Computed values

- InGaAlAs3 [#44]: PET-OMAD-S (machine-learned potential) lowest zone-centre optic mode frequency (negative when imaginary) 53.53 cm-1
- Hf2ZrTiO8 [#111], substitutional Y on the Hf site (Y_Hf), 1 in 4: PBEsol net spin magnetization integrated over the cell 0.999 μ_B, highest spin moment of any atom 0.082 μ_B
- RuCoNi [#156], (11-20) facet, 5.1 Å film: r2SCAN magnetic moment per atom 1.18 Bohr magnetons per atom
- Ti4Ni3PtSi4 [#215]: PBE formation energy -0.79 eV/atom
- silver aluminum telluride [#166], substitutional Bi on the Te site (Bi_Te), 1 in 14: PBEsol density of electronic states g(E) within roughly 0.4 eV on either side of the Fermi level 0.376 states/eV per atom
- Sn2GeSi [#160], (11-20) facet, 6.4 Å film, hydrogen-capped: PBEsol E_surf with the bulk solid and H2 molecules as reference states 0.179 J/m²
- Ti2Pd3Si2 [#160]: PBEsol density of electronic states g(E) within roughly 0.4 eV on either side of the Fermi level 0.457 states/eV per atom
- Ba2Zr6BCl17 [I4/m], S substituting for Cl (site 4 of 4), 1 in 17: PBE (remark: doubtful: it includes the strain energy of another functional's geometry) substitution energy E_sub 1.87 eV
- MoNi [#129]: PBE density of electronic states g(E) within roughly 0.2 eV on either side of the Fermi level 1.256 states/eV per atom, Fermi-surface average of vF 2.136 10⁵ m/s
- Sc2GaN3, film with its surfaces parallel to the (10-10) planes, about 8 Å thick ({211} on the underlying cubic axes), with Bi for the outermost Sc: PBEsol (remark: doubtful: the gap is so narrow that the bands may be crossed or inverted) calculated Eg (direct) 0.434 eV
- cesium chloride, film with its surfaces parallel to the (110) planes, about 8 Å thick, with Ag for the outermost Cs: PBE0@PBE calculated Eg (direct) 2.856 eV
- TiCo [#221]: optB88-vdW density of electronic states g(E) within roughly 0.2 eV on either side of the Fermi level 1.194 states/eV per atom, Fermi-surface average of vF 3.174 10⁵ m/s, highest spin moment of any atom 0.606 μ_B
- indium monotelluride [#187], two-dimensional crystal, 2 layers: HSE06@PBE calculated Eg 1.57 eV; vs lab value: InTe (P63/mmc): band gap = 1.8 eV (film, 2 layers, scanning tunnelling spectroscopy)
- ruthenium monosilicide [#19], substitutional Al on the Si site (Al_Si), under +1.5% of biaxial strain in the (001) plane, 1 in 16: PBE calculated energy separation between the highest filled and lowest empty states 0.000 eV
- wurtzite magnesium selenide, (11-20) facet, 6.3 Å film: revTPSS ionization energy 6.08 eV
- Ge2SeS3 [#1]: PBEsol (remark: doubtful) hole effective mass (harmonic mean over directions) 2.046 m_e
- TaGaP [#189], substitutional As on the P site (As_P) (next to 3 Ga and 6 Ta), 16.7% As: r2SCAN density of electronic states g(E) within roughly 0.4 eV on either side of the Fermi level 0.449 states/eV per atom
- Al2HfMoO8 [#8]: PET-OMat-S+D3(BJ) (machine-learned potential) atomic volume 12.0 Å3/atom
- InGaSe2 [R3m], sheet, 1 layer: PBE0@PBE calculated Eg 3.01 eV
- In3Al3P3Sb2As [#157], (10-10) facet, 18.9 Å film: RPBE+D3 EA 3.89 eV
- vanadium disilicide [#151], neutral vacant vanadium site (Va_V), 27-atom cell: PBE density of electronic states g(E) within roughly 0.4 eV on either side of the Fermi level 0.440 states/eV per atom
- Sr2TiSnO6 [#12]: PBE a-axis length 9.824 Å, unit cell dimension b 5.680 Å, c 5.712 Å
- Al4P2S3, film with its surfaces parallel to the (11-20) planes, about 8 Å thick (on the ordered crystal's own axes): PBE vacuum work function 5.50 eV
- gold [#229], (110) facet, 11.5 Å film: PBEsol surface energy per unit area 1.07 J/m²; vs lab value: Au (Fm-3m): mean surface energy = 1.35 J/m² (solid-vapor interface)
- Sr2HfZrO6 [I4/m], F substituting for O (2-fold site), 1 in 18: r2SCAN+D3(BJ) substitution energy E_sub 1.62 eV
- cesium lithium sulfate [#173], neutral vacant O site (Va_O) (5-fold site), 28-atom cell, from the pure elements: SevenNet-0 (machine-learned potential) formation energy E_f 3.11 eV
- ScGaAlInO6 [#146]: LDA Debye temperature from elastic constants 629.0 K
- YNbSe4 [#10], two-dimensional crystal, 2 layers: PBE+D3(BJ) (remark: doubtful) density of electronic states g(E) within roughly 0.2 eV on either side of the Fermi level 0.168 states/eV per atom
- Ga3PAs2 [#44], (100) facet, 7.9 Å film: PBEsol average nearest-neighbor distance 2.369 Å, film thickness (nucleus to nucleus) 6.491 Å, shortest nearest-neighbor distance 2.325 Å
- BiSb [R3m]: PBEsol atomic volume 32.3 Å3/atom
- α-titanium, (10-10) facet, 20.1 Å film: CHGNet 0.3.0 (machine-learned potential) surface energy per unit area 0.68 J/m²; vs lab value: Ti (P63/mmc): mean surface energy = 1.7 J/m²
- MgAl2TiO6 [P-3m1], neutral O vacancy (next to 1 Al), 40-atom cell, from the pure elements: MACE-MPA-0 (machine-learned potential) formation energy E_f 5.68 eV